{"compound": "orthorhombic LaScO3", "space_group": "Pnma", "method": "an independent-particle absorption spectrum (r²SCAN, shifted to HSE06's gap)", "theoretical height of the onset of absorption above the band gap [eV]": 0.18, "birefringence at 589 nm": 0.037, "refractive index at 589 nm": 2.08, "measured": "LaScO3 (Pnma): refractive index = 2.11 (film, ellipsometry at 400 nm)"}
{"compound": "La2Rh2Ge", "space_group": "C2/c", "method": "DFT (r2SCAN)", "phonon-limited resistivity at 300 K along the best direction [μΩ cm]": 153.31}